According to hybrid DFT (HSE06), a neutral Na monovacancy (V_Na) in ordered Na0.5Li0.5BeP (#164) (supercell of 54 atoms) has a calculated energy of the lowest unoccupied state relative to the highest occupied state of 0.000 eV. At the DFT (r2SCAN) level, Sb substituting for Bi in Cs2AuBi (Cmcm) (1 in 8) shows a substitutional energy of -0.34 eV. At the DFT (PBEsol) level, a Ge2 La1 Mn6 Sn4(10-11) slab (#191) (slab thickness = 4.1 Å) shows a DOS within ~0.2 eV of EF of 0.824 states/eV per atom, a degree of spin polarisation around EF of -8.80 % and a largest single-site spin moment (m_max) of 3.325 Bohr magnetons. At the DFT (r2SCAN) level, Hf4 N8 Sn1 Zr1 (#38) shows a volume of 12.0 Å³/atom. At the mBEEF level, a Fe1 S2 Tl1(100) slab (#12) (slab thickness = 5.0 Å) shows a magnetization M of 0.75 μ_B/atom. According to PET-OMat-S+D3(BJ) (machine-learned potential), an ordered AlAs0.5Sb0.5(11-20) slab (#156) (slab thickness = 4.2 Å) has a surface energy γ of 0.67 J m-2. According to DFT (PBEsol), a Br-for-Te substitution (Br_Te) (site 1 of 2) in ordered Cd0.5Hg0.5Se0.25Te0.75 (#25) (site fraction 1/12) (remark: doubtful) has a substitutional energy of -0.28 eV. According to PET-OMat-S (machine-learned potential), In5 La4 Y1 (#123) has a B0 of 49 GPa. According to SOGGA, an Au2 Ir1 Zn5(100) slab (#139) (slab thickness = 4.0 Å) (remark: doubtful: it includes the strain energy of another functional's geometry) has a surface energy γ of 1.31 J m-2. According to HSE03, a Pt1 Ta8(001) slab (#69) (slab thickness = 6.8 Å) (remark: doubtful: it includes the strain energy of another functional's geometry) has a surface energy γ of 3.09 J m-2. According to PET-MAD-S 1.6 (machine-learned potential), Nb1 Te4 W1 (#8) (remark: doubtful: it includes the strain energy of another functional's geometry) has a formation energy from the elements of -0.32 eV atom⁻¹. At the DFT (r2SCAN) level, Co1 Ni3 Si4 Y2 (#115) (remark: doubtful: the average over energy may be far from the value at the Fermi level itself, and can even change the other way) shows a DOS within ~0.4 eV of EF of 0.423 states/eV per atom. At the DSH level, a neutral H monovacancy (V_H) (site 1 of 3) in B4 H16 Li1 Y1 (#111) (supercell of 44 atoms) shows a calculated energy of the lowest unoccupied state relative to the highest occupied state of 4.351 eV, a net spin magnetization integrated over the cell of 1 Bohr magnetons and a largest single-site spin moment (m_max) of 0.309 Bohr magnetons. According to DFT (r2SCAN), neutral antisite Te on the Se sublattice (Te_Se) in ordered ZnSe0.25Te0.75 (#156) (supercell of 32 atoms) has an average outward displacement of the defect's nearest neighbors of 0.118 Å and a greatest distance moved by any host atom of 0.158 Å. According to r2SCAN+SOC, a neutral Pt vacancy (next to 3 S and 3 Se) in TaPt2SSe5 (P3m1) (36-atom cell) has a DOS within ~0.4 eV of EF of 0.441 states/eV per atom. In experiments on Mg0.5Zn0.5Ga2O4 (alloy, Fd-3m), the band gap is 4.75 eV (optical absorption). At the hybrid DFT (HSE06) level, ordered Mg0.5Zn0.5Ga2O4 (#12) shows a calculated largest spacing between adjacent energy levels near the Fermi level of 3.667 eV and a calculated energy of the lowest unoccupied state relative to the highest occupied state of 3.667 eV.